Calculated properties

| Compound | Space group | System | Theory | Remark | Result | measured |
|---|---|---|---|---|---|---|
| 3R-molybdenum(IV) selenide | - | - | r2SCAN+D3(BJ) | - | lattice constant a 3.305 Å; lattice constant c 19.45 Å; density 6.871 g/cm³; mean distance to the nearest neighbour 2.526 Å; shortest distance from Se to its first shell of neighbours 2.526 Å; longest distance from Se to its first shell of neighbours 2.527 Å | a = 3.292, c = 19.392 Å (3-layer polytype, powder); MoSe2 (2H, P63/mmc): density 6.9 g/cm³ |
| BaSnO3 (barium metastannate) | R-3c, rhombohedral | - | PBEsol | - | volume 14.0 Å³ per atom | BaSnO3 (Pm-3m): volume 13.87 Å³/atom (diffraction) |
| RhNiCuIn | F-43m, cubic | - | HSE06 | - | formation energy -0.23 eV per atom | - |
| CsNa2P | Pmmn, orthorhombic | - | AM05 | without LO-TO splitting | highest zone-center phonon frequency 222 cm⁻¹ | - |
| MnHgCl2 | C2/m, monoclinic | (010)-plane biaxial strain: +2.4% | HSE06 | doubtful: it relaxed to a cell whose proportions differ from the given one's by over 8% | volume 32.8 Å³ per atom | - |
| W2IrPt | Pmmm, orthorhombic | - | PBEsol | - | lowest optical phonon at the zone centre (negative if imaginary) 110.3 cm⁻¹; electron-phonon coupling constant λ 0.555; electrons' mean free path at 300 K 7.322 nm | - |
| LuOBr (lutetium oxide bromide) | P4/nmm, tetragonal | - | HSE06 | doubtful: it includes the strain energy of another functional's geometry | formation energy -3.06 eV per atom | - |
| MgPdO3 | P6322 | - | r2SCAN+D3(BJ) | without LO-TO splitting | highest zone-center phonon frequency 622 cm⁻¹ | - |
| BeCd3S2Te2 | R3m | - | HSEsol | - | mean electron effective mass 0.16 electron masses | - |
| Cu3Au-type PtNi3 | - | - | PET-OMat-S (machine-learned potential) | - | lowest optical phonon at the zone centre (negative if imaginary) 152.9 cm⁻¹ | - |
| Ag2HgGeS2Te2 | C2, monoclinic | - | PBEsol | - | lowest optical phonon at the zone centre (negative if imaginary) 23.60 cm⁻¹ | - |
| SnSi7 | Cmm2, orthorhombic | - | SCAN+rVV10 | - | theoretical smallest direct gap 0.380 eV | - |
| CuTi2Sb2P | Cm, monoclinic | - | HSE06 | - | density of states within about 0.4 eV of the Fermi level 0.414 states/eV per atom; energy of mixing from CuTi2Sb3 and CuTi2P3 in the P-4m2 structure 93.56 meV/atom | - |
| InGaB2N4 | I-42m, tetragonal | biaxially strained by +1.6% in the (110) plane, cell otherwise fixed | vdW-DF2 | - | theoretical smallest direct gap 1.296 eV | - |
| Zr5Co | P4/mmm, tetragonal | +1.5% shear, axes [100] and [001] | WC | - | density of states within about 0.2 eV of the Fermi level 1.095 states/eV per atom; energy relative to the unstrained cell 0.699 meV/atom; shear stress 0.728 GPa | - |
| CsAcF4 | P4/mmm, tetragonal | - | SevenNet-l3i5 (machine-learned potential) | - | shear modulus (Hill average) 21.77 GPa; Young's modulus (Hill average) 56.23 GPa; elastic constant C11 108.1 GPa; elastic constant C12 16.99 GPa; elastic constant C13 23.32 GPa; elastic constant C33 68.34 GPa | - |
| brownmillerite Sr2In2O5 | Ima2 | +1% uniaxial strain along [001] | r²SCAN | - | lattice constant a 15.80 Å; lattice constant b 6.054 Å; lattice constant c 5.895 Å; density 5.710 g/cm³; mean distance to the nearest neighbour 2.166 Å; shortest distance from In to its first shell of neighbours 2.026 Å | Sr2In2O5 (Ima2): a = 15.84, b = 6.049, c = 5.81 Å (diffraction, on the paper's own axes) |
| MoWS6 | C2/m, monoclinic | - | GFN1-xTB (tight binding) | - | bulk modulus 71 GPa | - |
| Co2ZnSn | Fm-3m, cubic | (110)-plane biaxial strain: +2.4% | PBEsol | - | volume 13.3 Å³ per atom | - |
| Ta2TiCo9 | P-3m1 | +1.5% biaxial strain in the (0001) plane | WC | - | density of states within about 0.4 eV of the Fermi level 1.246 states/eV per atom | - |
| GeAs2S4 | R-3m | - | r2SCAN+rVV10 | - | formation energy -0.17 eV per atom | - |
| WTe2 (tungsten(IV) telluride) | R3m, rhombohedral | - | PBEsol on HSE06 bands + spin-orbit coupling | - | electron mobility at 300 K (mean over directions) 195.4 cm²/(V s); electron mobility at 300 K (in the basal plane) 210.3 cm²/(V s); electron mobility at 300 K (along c) 165.4 cm²/(V s); hole mobility at 300 K (mean over directions) 530.1 cm²/(V s); hole mobility at 300 K (in the basal plane) 793.2 cm²/(V s); hole mobility at 300 K (along c) 3.969 cm²/(V s) | - |
| Lu2N | P-3m1, trigonal | - | r²SCAN | - | density of states within about 0.2 eV of the Fermi level 0.863 states/eV per atom; mean Fermi velocity 2.865 10⁵ m/s; Drude plasma energy (mean over directions) 3.449 eV; Drude plasma energy (in the basal plane) 3.578 eV; Drude plasma energy (along c) 3.175 eV; resistivity times mean free path, ρλ (mean over directions) 13.89 10⁻¹⁶ Ω m² | - |
| LaBi2O4Br | P4/mmm, tetragonal | - | MACE-MPA-0 (machine-learned potential) | - | volume 19.0 Å³ per atom | - |
| Mo2Co3Pt | P-6m2, hexagonal | - | PBEsol+DMFT | - | largest lasting moment of a d shell in the paramagnet 0.647 μB; largest instantaneous moment of a d shell 1.767 μB; mass enhancement of the quasiparticles 1.806 | - |
| Hf2V3Pt | R-3m | +1.5% uniaxial strain along [0001] | HSE06 | without LO-TO splitting | highest zone-center phonon frequency 310 cm⁻¹ | - |
| Zr2Ti2GeSi | P4mm, tetragonal | - | r²SCAN | - | lowest optical phonon at the zone centre (negative if imaginary) 132.9 cm⁻¹ | - |
| YbNi2Si2 | I4/mmm, tetragonal | (100)-plane biaxial strain: -1.5% | PBEsol | - | theoretical band gap 0.00 eV | - |
| In3BiTe4 | I4/mmm, tetragonal | - | PBEsol | - | lowest optical phonon at the zone centre (negative if imaginary) 31.76 cm⁻¹ | - |
| ScInS2 | R3m, rhombohedral | - | PET-OMat-S (machine-learned potential) | - | volume 22.9 Å³ per atom | - |
| Ba2IrO3 | Immm, orthorhombic | - | PBEsol | - | elastic Debye temperature 324.0 K | - |
| FeS (iron monosulfide) | P4/nmm, tetragonal | - | r2SCAN+D3(BJ) | - | density of states within about 0.2 eV of the Fermi level 0.449 states/eV per atom; mean Fermi velocity 3.547 10⁵ m/s | - |